[DFT (PBEsol)] RuNiSi4 (space group P4/mmm) (remark: without LO-TO splitting): highest-frequency Γ mode without LO–TO splitting = 394 cm^-1
[DFT (PBE)] rock-salt ScN (space group Fm-3m), Hf substituting for Sc, 1 in 16: length of lattice vector a = 4.517 Å, ⟨dNN⟩ (dopant site, 6-fold coordination) = 2.225 Å, volume change per atom = -0.046 %
[DFT (PBE)] NaCl-type InTe(001) surface, film thickness 9.2 Å: density of states within about 0.2 eV of the Fermi energy = 0.398 states/eV per atom
[DFT (PBEsol)] ordered Ga0.5Al0.5As(010) surface (space group Cm, no. 8), film thickness 6.0 Å: average nearest-neighbor distance = 2.442 Å, height difference between the highest and lowest nuclei in the film = 4.465 Å, smallest interatomic separation = 2.417 Å
[DFT (PBEsol)] Pt (space group Cmcm): mean atomic volume = 15.1 Å³/atom [experimental value: Pt (Fm-3m): volume 15.08 Å³/atom (diffraction)]
[optB86b-vdW] C (space group R-3m), sheet, 4 layers (remark: doubtful; without LO-TO splitting): highest-frequency Γ mode without LO–TO splitting = 1564 cm^-1
[DFT-LDA] Mo3TlTe3(0001) surface (space group P6_3/m, no. 176), film thickness 9.2 Å (remark: doubtful: it includes the strain energy of another functional's geometry): surface formation energy = 0.97 J m-2
[revPBE+D3(BJ)] InAl2Sb3 (space group P3m1, no. 156), V_{Al}[0] (site 2 of 2), 24-atom cell, μi = μi(pure element) (remark: doubtful: it includes the strain energy of another functional's geometry): E_form = 2.41 eV